{"formula": "hexagonal Ti4AlSiN2", "sg": "P-6m2, No. 187", "xc": "r2SCAN", "magnetization M [μB per atom]": 0.00}
{"formula": "rhombohedral MgHgO2", "sg": "R-3m, No. 166", "xc": "r2SCANh", "magnetization M [μB per atom]": 0.00}
{"formula": "triclinic Cu16Zn7MnSn8Se24S8", "sg": "P1, No. 1", "xc": "r2SCAN", "remark": "the magnetic order is undecided", "magnetization M [μB per atom]": 0.08}
{"formula": "orthorhombic HgGa4Sb4Te", "sg": "Imm2, No. 44", "xc": "r2SCAN+rVV10", "magnetization M [μB per atom]": 0.00}
{"formula": "orthorhombic CrTeCl", "sg": "Pmmn, No. 59", "xc": "r2SCAN+rVV10", "remark": "the magnetic order is undecided", "magnetization M [μB per atom]": 1.04}
{"formula": "tetragonal Ho2Ge2O7", "sg": "P41212, No. 92", "xc": "r2SCAN", "remark": "4f moments left out", "magnetization M [μB per atom]": 0.00}
{"formula": "orthorhombic Mo3Cr13", "sg": "Amm2, No. 38", "xc": "r2SCAN", "magnetization M [μB per atom]": 0.01}
{"formula": "SrMg31Ge16", "sg": "I-43m", "xc": "B3LYP", "magnetization M [μB per atom]": 0.00}
{"formula": "tetragonal SrRh2Ge2", "sg": "I4/mmm, No. 139", "xc": "r2SCAN", "magnetization M [μB per atom]": 0.00}
{"formula": "Cr5N6", "sg": "P63/mcm", "xc": "r2SCAN+U", "magnetization M [μB per atom]": 0.00}
{"formula": "farringtonite-type Co3(PO4)2", "sg": "P21/c", "xc": "HSE06", "magnetization M [μB per atom]": 0.00}
{"formula": "orthorhombic Hf4BN2", "sg": "Cmcm, No. 63", "xc": "PBEsol", "magnetization M [μB per atom]": 0.00}
{"formula": "rhombohedral Ba2Ag2Se3", "sg": "R-3m, No. 166", "xc": "r2SCAN+rVV10", "magnetization M [μB per atom]": 0.00}
{"formula": "monoclinic BiSb3Se6", "sg": "P21/m, No. 11", "xc": "r2SCAN", "magnetization M [μB per atom]": 0.00}
{"formula": "Ag2CdSnSeS3", "sg": "Cm", "xc": "r2SCAN", "magnetization M [μB per atom]": 0.00}
{"formula": "orthorhombic Pd6Se", "sg": "Pnma, No. 62", "xc": "r2SCAN", "magnetization M [μB per atom]": 0.00}
{"formula": "orthorhombic DyCd5", "sg": "Cmmm, No. 65", "xc": "r2SCAN", "remark": "4f moments left out", "magnetization M [μB per atom]": 0.00}
{"formula": "Y2HgO4", "sg": "C2/m", "xc": "r2SCAN", "magnetization M [μB per atom]": 0.00}
{"formula": "monoclinic Sc6AsSe3", "sg": "P21/m, No. 11", "xc": "r2SCAN", "magnetization M [μB per atom]": 0.00}
{"formula": "orthorhombic SiSe", "sg": "Pnma, No. 62", "xc": "r2SCAN+rVV10", "magnetization M [μB per atom]": 0.00}
{"formula": "pyrargyrite (Ag3SbS3)", "xc": "r2SCAN", "magnetization M [μB per atom]": 0.00}
{"formula": "tetragonal LiGa2AsSe2", "sg": "I-4m2, No. 119", "xc": "r2SCAN+rVV10", "magnetization M [μB per atom]": 0.00}
{"formula": "AgCuHgGeTe4", "sg": "I-4", "xc": "HSE06", "magnetization M [μB per atom]": 0.00}
{"formula": "AlZr3N2", "sg": "P63/mmc", "xc": "PBEsol", "magnetization M [μB per atom]": 0.00}
{"formula": "rhombohedral CrVO3", "sg": "R3c, No. 161", "xc": "r2SCAN+U", "remark": "the magnetic order is undecided", "magnetization M [μB per atom]": 0.00}
{"formula": "orthorhombic Na2CdF4", "sg": "Pbam, No. 55", "xc": "r2SCAN+rVV10", "magnetization M [μB per atom]": 0.00}
{"formula": "Ca2Ir3O8", "sg": "R-3m", "xc": "r2SCAN", "remark": "the magnetic order is undecided", "magnetization M [μB per atom]": 0.08}
{"formula": "Cu2SeCl", "sg": "I-42d", "xc": "HSE06+D3", "magnetization M [μB per atom]": 0.25}
{"formula": "cubic Al8Sb7N", "sg": "F-43m, No. 216", "xc": "r2SCAN+rVV10", "magnetization M [μB per atom]": 0.00}
{"formula": "ErRh3Zn2", "sg": "P-3m1", "xc": "r2SCAN", "remark": "4f moments left out", "magnetization M [μB per atom]": 0.00}
{"formula": "NaLiAu2Ge2", "sg": "Imm2", "xc": "r2SCAN", "magnetization M [μB per atom]": 0.00}
{"formula": "rhombohedral Fe3Sn2", "sg": "R-3m, No. 166", "xc": "PBEsol", "magnetization M [μB per atom]": 1.19, "observed": "net moment = 1.18 μB/atom (roughly, at 5 K)"}